{"compound": "CoFe3ScLu", "space_group": "P6_3mc", "method": "r²SCAN", "net spin moment [μB/atom]": 1.2}
{"compound": "K2NaS3", "space_group": "Amm2", "method": "r2SCAN+rVV10", "formation energy from the elements [eV/atom]": -1.1}
{"compound": "AuCsTe", "space_group": "Pmma", "method": "r²SCAN", "V/N [Å³ per atom]": 41, "experimental value": "volume = 39.55 Å³/atom (diffraction)"}
{"compound": "Ta2HfFeO8", "space_group": "P2", "method": "GGA-PBE", "V/N [Å³ per atom]": 12}